DFT results

PET-MAD-S 1.6 (machine-learned potential) predicts that RbGaHf2O6 in #123 (at 7.5 GPa) has a cell volume per atom of 13.9 Å³/atom.

GGA-PBEsol predicts that infinite-layer SrNiO2 has a cell volume per atom of 12.6 Å³/atom. In experiments on SrNiO2 (Cmcm), the volume is 14.34 Å³/atom (diffraction).